Simulation summary

compound; symmetry; system; method; remark; result; expt.
As₃BIn₂; P3m1; Sn on the B site, at a (0001) biaxial strain of +3% (ordered structure's axes), site fraction 1/4; GGA-PBE; doubtful: the cells may differ in a second way, such as a distortion that only some of them made, so their differences needn't come from the stated change; substitution energy -2.7 eV; -
tetradymite-type Sb₂SeTe₂; -; 2D form, 1 layer thick; HSE; -; calculated band gap 1.0 eV; bulk Sb2SeTe2 (R-3m): band gap 0.34 eV (296 K, optical transmission)
AgMgY; P31m; Au on the Ag site (9-fold site), site fraction 1/9; r²SCAN; -; "lattice constant a 7.615 Å; lattice constant c 4.188 Å; mean distance from the doped site to its 9 nearest neighbours 3.017 Å; change in volume per atom -0.427 %"; -
AsGa₃In₃Sb₅; Cm; -; GGA-PBEsol; -; "longitudinal speed of sound in a polycrystal 3.817 km/s; transverse speed of sound in a polycrystal 2.112 km/s; elastic Debye temperature 224.3 K"; -
C15 HfV2; Fd-3m; Mn substituting for Hf, 1 in 8; r²SCAN; -; substitution energy 0.9 eV; -
AuLiSn₂; P3̄m1; (101̄0) slab, 3.7 Å thick; LDA; -; "mean distance to the nearest neighbour 2.623 Å; distance between the film's outermost nuclei 1.548 Å; shortest distance between two atoms 2.620 Å"; -
O₆TeW; R3̄; (101̄0) slab, 4.4 Å thick; PET-OMAD-S (machine-learned potential); -; surface energy 0.6 J/m²; -
F₆Rb₂Sn; P3̄m1; K on the Rb site, site fraction 1/6; r²SCAN; doubtful; lattice constant c 4.744 Å; -
Al₂GaN₃; P3̄m1; (112̄0) slab, 7.3 Å thick; GGA-PBEsol; -; calculated smallest direct gap 0.221 eV; Al2GaN3 (alloy, P63mc): band gap 4.87 eV (film, optical transmittance and reflectance)
SSe₅; C2; Sb on the Se site (site 1 of 3), site fraction 1/30; PBE+D3; -; "calculated widest gap near the Fermi level 0.380 eV; calculated gap between filled and empty levels 0.000 eV"; -
AlAs₂In₂Sb; Imm2; (100) slab, 4.4 Å thick; LDA; -; electron affinity 3.9 eV; -
H4MnO2Br2; C2/m; -; r²SCAN; not the ground state; mean distance from Br to its 2 nearest neighbours 2.366 Å; -
AgLaO₂; R3̄m; neutral native O interstitial, 28-site supercell; LDA; -; "net spin moment of the cell 2 μB; largest spin moment on one atom 0.803 μB"; -
H-BLaO₃; -; (010) slab, 7.7 Å thick; GGA-PBE; -; surface energy 1.0 J/m²; -
NaCl-type BaS; -; (110) slab, 13.7 Å thick; PBEsol+D3(BJ); -; ionization energy 3.8 eV; BaS (cubic, Fm-3m): ionisation energy 4.9 eV (298 K, photoelectric threshold)
ScTeCl; -; Si substituting for Sc in a sheet, under +1% of biaxial strain in its plane, 14.3% Si; GGA-PBE; doubtful; ionization energy 4.9 eV; -
CdHg₂Te₅Zn₂; Cm; -; PET-OMat-S (machine-learned potential); -; volume 34 Å³ per atom; -
AlGaO₄Zn; Imma; Li on the Zn site, site fraction 1/4; BLYP+D3(BJ); -; "net spin moment of the cell 0.983 μB; largest spin moment on one atom 0.124 μB"; -
AlAuC₂N₄; C2/m; B on the C site, 25% B doping; GGA-PBE; -; "lattice constant a 9.849 Å; lattice constant b 3.126 Å; lattice constant c 6.249 Å; mean distance from the doped site to its 2 nearest neighbours 1.342 Å; change in volume per atom -2.558 %"; -
Cl₂Mg; Pmma; 2D form, 1 layer thick; r2SCAN+D3(BJ); -; hole mass (harmonic mean over directions) 1.049 m_e; -
rutile O₂Rh; -; Al on the Rh site, site fraction 1/8; optB86b-vdW; -; density of states within about 0.4 eV of the Fermi level 0.534 states/eV per atom; -
ordered WSe₁.₅S₀.₅; Cm; 2D form, 2 layers thick; optB88-vdW; -; hole mass (harmonic mean over directions) 1.102 m_e; -
AgCuF₄; P2₁/c; -; PET-MAD-S 1.6 (machine-learned potential); -; formation energy -1.5 eV per atom; -
FLi₂; P3̄m1; -; LDA; -; density of states within about 0.2 eV of the Fermi level 0.140 states/eV per atom; -